Computed values

Task: estimate the DFT-PBEsol result for HgRb2F5 in #123 (remark: without LO-TO splitting).
Answer: highest optical phonon frequency at Γ 450 cm^-1

Q: What does DFT-r2SCAN give for CuCd2Ti6 in #69 (+0.75% axial strain in the [010] direction) (remark: without LO-TO splitting)?
A: The highest optical phonon frequency at Γ is 283 cm^-1.

Q: What does DFT-HSE06 give for La2InGe3Al4 in #38 (remark: without LO-TO splitting)?
A: The highest optical phonon frequency at Γ is 302 cm^-1.

Task: estimate the SevenNet-0 (machine-learned potential) result for strontium carbonate (SrCO3) in #44 (remark: without LO-TO splitting).
Answer: highest optical phonon frequency at Γ 1378 cm^-1
Experimentally, SrCO3 (Pnma) has a highest zone-centre phonon of 1546 cm⁻¹ (298 K, Raman spectroscopy).

Q: What does DFT-HSE06 give for Au3Ag2In in P-6m2 (remark: without LO-TO splitting)?
A: The highest optical phonon frequency at Γ is 156 cm^-1.

Task: estimate the DFT-PBEsol result for InAgC4N4 in #215 (1.5 GPa) (remark: without LO-TO splitting).
Answer: highest optical phonon frequency at Γ 2277 cm^-1

Task: estimate the DFT-HSE06 result for InAlPAs in Pmm2 (on the lattice of InGaPAs) (remark: without LO-TO splitting).
Answer: highest optical phonon frequency at Γ 418 cm^-1

Task: estimate the MACE-MPA-0 (machine-learned potential) result for AgNi4Sb in #12 (remark: without LO-TO splitting).
Answer: highest optical phonon frequency at Γ 222 cm^-1

Task: estimate the DFT-PBEsol result for cubic rubidium telluride (remark: without LO-TO splitting).
Answer: highest optical phonon frequency at Γ 83 cm^-1

Task: estimate the SevenNet-0 (machine-learned potential) result for hexagonal tungsten carbide in #187 (+1.6% axial strain in the [0001] direction) (remark: without LO-TO splitting).
Answer: highest optical phonon frequency at Γ 447 cm^-1

Q: What does MACE-MPA-0 (machine-learned potential) give for Cd4ScZr3 in #107 (remark: without LO-TO splitting)?
A: The highest optical phonon frequency at Γ is 199 cm^-1.

Task: estimate the DFT-r2SCAN result for nickel monoboride (NiB) in #63 (shear strain of +4.5% between the [100] and [010] directions) (remark: without LO-TO splitting).
Answer: highest optical phonon frequency at Γ 796 cm^-1

Q: What does PBEsol+U give for wurtzite zinc sulphide (remark: without LO-TO splitting)?
A: The highest optical phonon frequency at Γ is 336 cm^-1.
When ZnS (F-43m) is measured, the highest zone-centre phonon is 277.5 cm⁻¹ (16 K, Raman scattering).

Task: estimate the DFT-PBEsol result for Ga2CaS2Se2 in #66 (remark: without LO-TO splitting).
Answer: highest optical phonon frequency at Γ 373 cm^-1

Task: estimate the PET-OMat-S (machine-learned potential) result for Ga2MoVHf2 in #115 (remark: without LO-TO splitting).
Answer: highest optical phonon frequency at Γ 256 cm^-1

Task: estimate the r2SCAN+D3(BJ) result for Be4SO3 in #38 (+2% (001) biaxial strain) (remark: without LO-TO splitting).
Answer: highest optical phonon frequency at Γ 905 cm^-1

Task: estimate the DFT-r2SCAN result for TiWSi3C5 in #156 (-2.4% axial strain in the [11-20] direction) (remark: without LO-TO splitting).
Answer: highest optical phonon frequency at Γ 838 cm^-1

Task: estimate the DFT-r2SCAN result for Mo2PtCo in Pmm2 (remark: without LO-TO splitting).
Answer: highest optical phonon frequency at Γ 247 cm^-1

Task: estimate the DFT-HSE06 result for Al3CuNi2 in #65 (remark: without LO-TO splitting).
Answer: highest optical phonon frequency at Γ 338 cm^-1

Task: estimate the AM05 result for CsO2F2 in #12 (remark: without LO-TO splitting).
Answer: highest optical phonon frequency at Γ 1555 cm^-1

Task: estimate the PET-OMAD-S (machine-learned potential) result for BiCuAg in #107 (remark: without LO-TO splitting).
Answer: highest optical phonon frequency at Γ 145 cm^-1

Q: What does HSE03 give for SrRu2Si2 in I4/mmm (remark: without LO-TO splitting)?
A: The highest optical phonon frequency at Γ is 405 cm^-1.

Task: estimate the rVV10 result for MoSeTe in P63mc (remark: without LO-TO splitting).
Answer: highest optical phonon frequency at Γ 267 cm^-1

Q: What does DFT-PBEsol give for HgAg2Cl3I in #1 (remark: without LO-TO splitting)?
A: The highest optical phonon frequency at Γ is 232 cm^-1.

Task: estimate the DFT-r2SCAN result for zinc oxide (ZnO) (-0.75% (10-10) biaxial strain) (remark: without LO-TO splitting).
Answer: highest optical phonon frequency at Γ 547 cm^-1
Measurements on unstrained ZnO (P63mc) find a highest zone-centre phonon of 551.7 cm⁻¹ (single crystal, 10 K, inelastic neutron scattering).

Task: estimate the SevenNet-0 (machine-learned potential) result for AgLaO in #129 (remark: without LO-TO splitting).
Answer: highest optical phonon frequency at Γ 398 cm^-1

Task: estimate the PET-OMat-S (machine-learned potential) result for GaRb4Br5 in #79 (fixed K4GaBr5 cell) (remark: without LO-TO splitting).
Answer: highest optical phonon frequency at Γ 116 cm^-1

Task: estimate the MACE-MPA-0 (machine-learned potential) result for TaVFe4Ga2 in I4/mmm (remark: without LO-TO splitting).
Answer: highest optical phonon frequency at Γ 264 cm^-1

Task: estimate the DFT-PBEsol result for PbSrO2 in #59 (remark: without LO-TO splitting).
Answer: highest optical phonon frequency at Γ 602 cm^-1

Q: What does PET-OMAD-S (machine-learned potential) give for Zn2Cd2Be3S7 in #160 (remark: without LO-TO splitting)?
A: The highest optical phonon frequency at Γ is 624 cm^-1.

Q: What does DFT-HSE06 give for ordered Mg0.4Cd0.6Se0.6Te0.4 in #160 (remark: without LO-TO splitting)?
A: The highest optical phonon frequency at Γ is 315 cm^-1.

Task: estimate the DFT-PBEsol result for K2Li4LaAcAs4 in C2/m (remark: without LO-TO splitting).
Answer: highest optical phonon frequency at Γ 388 cm^-1